DFT results

With PBE, we obtain for AsIn$_6$P$_5$ in P3m1, trigonal a m$_e$* of 0.04 m0.
With LAK, we obtain for A15 SiV$_3$ in Pm$\bar{3}$n, cubic (at 8 gigapascals) a calculated band gap of 0.0 eV. In experiments on SiV3 (Pm-3n) at ambient pressure, the band gap is 0 eV (a metal, no gap).
Calculations on CoRuSi$_4$ in R$\bar{3}$m, rhombohedral (at 1.5 gigapascals) with MACE-MPA-0 (machine-learned potential) yield a V/N of 14 A^3/atom.
With PBE+D3(BJ), we obtain for AlSb in F-43m (-1.6% uniaxial strain along [110]) (remark: without LO-TO splitting) an ω$_{max}$(Γ) of 321 cm⁻¹. Measurements on unstrained AlSb (F-43m) find a highest zone-centre phonon of 319 cm⁻¹ (infrared reststrahlen reflectivity).
Calculations on Cu in I4/mmm, tetragonal with MEAM (force field) yield a ΔE vs. BCC of -4.53 meV atom⁻¹.
Calculations on Ru2Co2Zn2SiGe in P-4m2 (+6.75% shear strain between [100] and [001]) with revPBE (remark: doubtful) yield a near-Fermi-level density of states (DOS, window half-width ≈ 0.2 eV) of 0.383 states/eV per atom.
Calculations on CGe in P3m1, trigonal ((0001) in-plane biaxial strain of -1.5%) with LDA yield a m$_e$* of 0.73 m0.
Calculations on Ba2Bi in I4/mmm (+1% biaxial strain in the (001) plane) with PBE yield a strain perpendicular to the (001) plane of -0.445 %.
Calculations on HFeSe2 in Cmcm with LDA yield a net spin moment of 0.3 μB per atom.
Calculations on HfZr3Se8 in Pmmm with PW91 (remark: doubtful) yield a near-Fermi-level density of states (DOS, window half-width ≈ 0.4 eV) of 0.395 states/eV per atom.
Calculations on BeS$_5$Zn$_4$ in I$\bar{4}$m2, tetragonal with PET-OMAD-S (machine-learned potential) (remark: without LO-TO splitting) yield an ω$_{max}$(Γ) of 562 cm⁻¹.
With PET-OMat-S (machine-learned potential), we obtain for Hf$_2$N$_5$NbTi$_2$ in R3m, rhombohedral (ε$_{biax}$ = +1% in the (0001) plane, all other strains zero) a strain energy of 3.937 meV atom⁻¹ and an average in-plane normal stress (+ tensile, − compressive) of 5.707 GPa.
Calculations on ordered Sc$_{0.75}$In$_{0.25}$N in Cmmm, orthorhombic with PBEsol yield a calculated band gap of 0.7 eV.
Calculations on Al$_4$As$_2$NP in I$\bar{4}$, tetragonal with PBEsol yield a calculated lowest direct bandgap of 0.861 eV.
With LDA, we obtain for ordered Sn$_{0.5}$Ge$_{0.5}$Se$_{0.5}$Te$_{0.5}$ in R3m, rhombohedral (under uniaxial strain of +3% in the [0001] direction, other dimensions fixed) a strain energy of 3.737 meV atom⁻¹ and a stress along the uniaxial loading direction (positive for tension) of 1.469 GPa.
Calculations on InGa3S4 in P3m1 (-1.5% uniaxial strain along [1-100]) with PBE+D3(BJ) yield an average Poisson strain of 0.377 %.
Calculations on Al$_2$C$_3$Hf$_5$ in R$\bar{3}$m, rhombohedral (-1.2% uniaxial deformation along [11$\bar{2}$0]) with PET-OMAD-S (machine-learned potential) yield a strain energy of 1.762 meV atom⁻¹ and a stress along the uniaxial loading direction (positive for tension) of -3.022 GPa.
Calculations on Y2AlInN4 in Cm with PET-OMAD-S+D3(BJ) (machine-learned potential) yield a V/N of 12 A^3/atom.
With PBEsol, we obtain for HfLaNO$_2$ in Pmma, orthorhombic (at 12 gigapascals) a hole effective mass (harmonic mean over directions) of 0.559 m0.
With PBEsol, we obtain for B2 AlCo in Pm$\bar{3}$m, cubic a near-Fermi-level density of states (DOS, window half-width ≈ 0.2 eV) of 0.418 states/eV per atom, a mean carrier speed at the Fermi energy of 3.177 10⁵ m/s and a maximum local spin moment of 0.000 μB.
With PBEsol, we obtain for layered LiNbO$_2$ ((11$\bar{2}$0) in-plane biaxial strain of -2%) a lowest optical-branch frequency at the BZ center (negative for an imaginary mode) of 78.07 cm⁻¹, a mean clamped-ion dielectric constant of 8.640 and a direction-averaged n(0) of 2.939.
Calculations on CuNbO$_3$ in Cc, monoclinic with MACE-MPA-0+D3(BJ) (machine-learned potential) (remark: without LO-TO splitting) yield an ω$_{max}$(Γ) of 764 cm⁻¹.
Calculations on osbornite (NTi) with PBEsol yield a total DOS at the Fermi energy of 0.407 states/eV per atom and a mean carrier speed at the Fermi energy of 7.346 10⁵ m/s.
With PBEsol, we obtain for ordered Sn$_{1.5}$Ge$_{0.5}$SiN$_4$ in Pm, monoclinic ((001) in-plane biaxial strain of +3%) a m$_e$* of 0.23 m0.
With HSE06@PBE, we obtain for InGaAlP3 in Cm (at 4 GPa) a calculated band gap of 2.2 eV.
Calculations on CRu$_4$ in Pm$\bar{3}$m, cubic with r2SCAN yield an E$_f$ of 0.4 eV per atom.
With PBEsol, we obtain for ordered In$_{0.5}$Al$_{0.5}$N in Cm, monoclinic a calculated lowest direct bandgap of 1.194 eV. Experiment gives In0.5Al0.5N (alloy, wurtzite, P63mc) an optical gap of 2.56 eV (film, sputtered on sapphire, degenerate n-type 10^20-10^21 cm-3, Burstein-Moss shifted).
With PBE+U, we obtain for Ni$_6$O$_7$Rb$_2$ in Pnnm, orthorhombic a maximum local spin moment of 1.770 μB.
Calculations on ordered In$_{0.25}$Sc$_{0.25}$Al$_{0.5}$N in Pm, monoclinic with PET-MAD-S 1.6 (machine-learned potential) yield a lowest optical-branch frequency at the BZ center (negative for an imaginary mode) of 127.9 cm⁻¹.
Calculations on marcasite-type RuSb2 in Pnnm (+2% biaxial strain in the (001) plane) with PBEsol yield a V/N of 22 A^3/atom. Measurements on unstrained RuSb2 (Pnnm) find a volume of 21.05 Å³/atom (diffraction).
Calculations on monoclinic HfO2 in P21/c with PBE yield a calculated band gap of 4.2 eV. Experiment gives HfO2 (P21/c) a band gap of 5.9 eV.
With PBE+D3(BJ), we obtain for Bi2Pd in I4/mmm a cell parameter a of 3.374 Å, a unit-cell parameter c of 12.68 Å, a density of 12.07 g/cc and a mean nearest-neighbour (NN) spacing of 2.967 Å. Measurements on it find a = 3.362, c = 12.983 Å (β) and a density of 11.87 g/cm³ (β, X-ray density).